DFT results

Formula, Symmetry, System, measured, Theory, Remark, Result
TiNiAs, #194, -, -, PET-OMat-S (machine-learned potential), -, lowest optical phonon at the zone centre (negative if imaginary) -135.2 cm⁻¹
VW, Fd-3m, on the lattice of TaW, -, r²SCAN, -, lowest optical phonon at the zone centre (negative if imaginary) 144.8 cm⁻¹
Ge2Se3S, #42, -, -, PET-OMAD-S (machine-learned potential), without LO-TO splitting, highest zone-center phonon frequency 331 cm⁻¹
CuHg2GaSe2S2, P1, -, -, r²SCAN+rVV10+SOC, -, formation energy -0.46 eV per atom
LaAuO3, #40, -, LaAuO3 (Pbcm): volume 15.02 Å³/atom (diffraction), DFT-LDA, -, volume 14.4 Å³ per atom
HfTaV2Ge2, #99, -, -, PBEsol+DMFT, -, largest lasting moment of a d shell in the paramagnet 0.100 μB; largest instantaneous moment of a d shell 1.819 μB; mass enhancement of the quasiparticles 1.136
HgZnSn2Bi4, #82, -, -, PET-OMAD-S (machine-learned potential), -, formation energy 0.12 eV per atom
AlSbO4, #63, -, -, SevenNet-l3i5 (machine-learned potential), -, volume 11.9 Å³ per atom
LaIr, #12, -, -, AM05, -, density of states within about 0.4 eV of the Fermi level 0.959 states/eV per atom
Na2YScS4, #10, -, -, RS-DDH, -, calculated band gap 3.30 eV
Sr3Ti2HfO9, #164, -, -, r²SCAN+D3(BJ)-ATM, -, formation energy -3.55 eV per atom
Ge3Si, P-4m2, "+3% uniaxial strain along [001], other dimensions held", -, GFN1-xTB (tight binding), -, "energy relative to the unstrained cell 6.884 meV/atom; uniaxial stress, positive in tension 3.050 GPa"
Sc2S2Se, #71, -, -, HSE, -, calculated smallest direct gap 2.576 eV
SrPbCdO2ICl, Cm, -, -, r²SCAN, -, lowest optical phonon at the zone centre (negative if imaginary) 50.93 cm⁻¹; mean electronic relative permittivity 4.249; long-wavelength refractive index (mean over directions) 2.061
InS, #160, (0001) in-plane biaxial strain of -2.4%, "unstrained InS (Pnnm): smallest direct gap 2.44 eV (single crystal, 300 K, optical measurements)", HSE06+D3(BJ), -, calculated smallest direct gap 2.169 eV
SrCu2GeP, #107, fixed SrPd2GeP cell, -, GGA-PBEsol, -, resistivity from phonons at 300 K (in the basal plane) 25.21 μΩ cm; resistivity from phonons at 300 K (along c) 26.75 μΩ cm; electron-phonon coupling constant λ 0.450; electrons' mean free path at 300 K 7.728 nm